Computed values

Task: estimate the r2SCAN+rVV10 result for orthorhombic Li4Ca4Sb3As (Pmn21).
Answer: calculated band-gap energy 1.08 eV

Task: estimate the r²SCAN result for tetragonal Co4Pt (I4/m).
Answer: calculated band-gap energy 0.00 eV

Task: estimate the r2SCAN+U result for monoclinic GdZn7Ni11AlO32 (Cm).
Answer: calculated band-gap energy 0.99 eV

Task: estimate the HSE result for Tm3CuGeS7 (P63) (remark: 4f levels left out).
Answer: calculated band-gap energy 2.70 eV

Q: What does HSE give for trigonal RbTl3V2O7 (P3m1)?
A: The calculated band-gap energy is 3.98 eV.

Q: What does r²SCAN give for orthorhombic Sr3Ru2O7 (Ccce)?
A: The calculated band-gap energy is 0.00 eV.

Q: What does HSE give for chalcopyrite CuBSe2 (I-42d)?
A: The calculated band-gap energy is 2.39 eV.

Task: estimate the HSE result for orthorhombic SmSe2S (Cmcm) (remark: 4f levels left out).
Answer: calculated band-gap energy 0.00 eV

Task: estimate the HSE result for CaSnN2 (Pna21).
Answer: calculated band-gap energy 2.48 eV
In the lab, CaSnN2 (R-3m) shows a band gap of 2.3 eV (UV-vis diffuse reflectance).

Task: estimate the HSE result for triclinic CsSe3S3 (P-1).
Answer: calculated band-gap energy 2.06 eV

Q: What does HSE give for triclinic Na4Sb2O5 (P-1)?
A: The calculated band-gap energy is 3.27 eV.

Task: estimate the HSE result for trigonal TiGe2O6 (P312).
Answer: calculated band-gap energy 3.84 eV

Q: What does HSE give for orthorhombic MgAl2Te4 (Pna21)?
A: The calculated band-gap energy is 2.48 eV.

Task: estimate the HSE result for orthorhombic LiTa5O13 (Pmc21).
Answer: calculated band-gap energy 3.93 eV

Task: estimate the r²SCAN result for trigonal Ir3Si2 (P-3m1).
Answer: calculated band-gap energy 0.00 eV

Task: estimate the r2SCANh result for tetragonal CsLaTe4 (P4/nbm).
Answer: calculated band-gap energy 1.21 eV